Calculations on SrTiO3 (space group R3m) with DFT (PBEsol) yield a volume per atom of 11.8 Å³/atom. In experiments on SrTiO3 (Pm-3m), the volume is 11.91 Å³/atom (diffraction).